1. zinc blende GaN with Zn on 6.25% of the cation sites and Mo on 2.08% of the cation sites, stress-free, one quasi-random Ga44Zn3MoN48 cell: r2SCAN+rVV10 (remark: not checked against measurements) lattice constant a 4.501 Å
2. body-centered cubic strontium: PBEsol lattice constant a 4.674 Å [measured: a = 4.85 Å (γ (bcc), high-temperature phase)]
3. kotulskite (palladium monotelluride): PBEsol lattice constant a 4.158 Å, lattice constant c 5.616 Å [measured: a = 4.152, c = 5.672 Å (diffraction)]
4. Zr-substituted perovskite CaTiO3 (6 Zr on Ti sites per 8 formula units), space group P21, single quasi-random configuration, relaxed stress-free cell, referred to pseudocubic axes a ≤ b ≤ c: r2SCAN+rVV10 (remark: not checked against measurements) lattice constant a 3.952 Å, lattice constant b 3.952 Å, lattice constant c 3.971 Å, volume per formula unit 62.00 Å³, mean bond angle at the anions that join octahedra 146.7 degrees, largest deviation of a cell angle from 90° 1.8 degrees
5. zinc blende AlN doped with 25% Yb on the cation sites, fully relaxed, single Al36Yb12N48 SQS: PBEsol (remark: not checked against measurements) lattice constant a 4.562 Å
6. 180° ferroelectric domain wall lying in the (11-20) plane of wurtzite Al0.917In0.083N, armchair IDB, one random alloy configuration, 240 sites: r2SCAN+rVV10 lattice constant a (of a single domain) 3.137 Å, lattice constant c (of a single domain) 5.040 Å
7. layer-ordered Sc-substituted AlN (layered hexagonal, no buckling allowed, 25 cation% Sc in total, all in alternate basal planes), Al36Sc12N48 cell at its equilibrium lattice parameters: r2SCAN lattice constant a 3.404 Å, lattice constant c 4.256 Å
8. polar orthorhombic (Pca21) ZrO2 with Y on 6.25% of the cation sites and compensating vacancies on 1.56% of the O sites, (001) film, equibiaxial strain +3%, one SQS realization, cell contents Zr30Y2O63: LDA (remark: not checked against measurements) lattice constant a 5.377 Å, lattice constant b 5.183 Å, lattice constant c 4.962 Å
9. layered hexagonal (held flat) AlN with Sc on 16.7% of the cation sites, clamped to the wurtzite phase's (0001) plane at +2% biaxial strain, one quasi-random Al40Sc8N48 cell: r2SCAN (remark: not checked against measurements) lattice constant a 3.247 Å, lattice constant c 4.363 Å
10. polar o-phase of ZrO2 (Pca2₁), (111) film, biaxial in-plane strain of +2%: r2SCAN+rVV10 (remark: not checked against measurements) lattice constant a 5.321 Å, lattice constant b 5.101 Å, lattice constant c 5.115 Å
11. polar orthorhombic (Pca21) ZrO2 with Mg on 3.12% of the cation sites and compensating vacancies on 1.56% of the O sites, (111) film, equibiaxial strain +3%, one SQS realization, cell contents Zr31MgO63: r2SCAN (remark: not checked against measurements; the polar phase is strongly distorted) lattice constant a 5.354 Å, lattice constant b 5.135 Å, lattice constant c 5.145 Å
12. orthorhombic Ni2BaP4, lattice constants ordered as a < b < c: r2SCAN lattice constant a 5.806 Å, lattice constant b 6.396 Å, lattice constant c 6.616 Å [measured: a = 6.62, b = 6.47, c = 5.785 Å (quoted from the structure determination of Keimes et al., on the paper's own axes)]
13. rock salt Ga0.75Sc0.25N with Y on 12.5% of the cation sites, stress-free, one quasi-random Ga30Sc12Y6N48 cell: r2SCAN+rVV10 (remark: not checked against measurements) lattice constant a 4.411 Å
14. polar orthorhombic (Pca21) ZrO2 with Se on 6.25% of the anion sites, Zr32O60Se4 cell at its equilibrium lattice parameters: r2SCAN+rVV10 (remark: not checked against measurements) lattice constant a 5.346 Å, lattice constant b 5.137 Å, lattice constant c 5.179 Å
15. h-BN-like GaN with 41.7% Y substitution on the cation sublattice, layers constrained to be planar, fully relaxed, single Ga28Y20N48 SQS: PBEsol (remark: not checked against measurements) lattice constant a 3.620 Å, lattice constant c 4.763 Å
16. polar orthorhombic (Pca21) HfO2 with Mg on 3.12% of the cation sites and compensating vacancies on 1.56% of the O sites, (001) film at -1% biaxial strain, one quasi-random Hf31MgO63 cell: r2SCAN+rVV10 (remark: not checked against measurements) lattice constant a 5.171 Å, lattice constant b 4.965 Å, lattice constant c 5.087 Å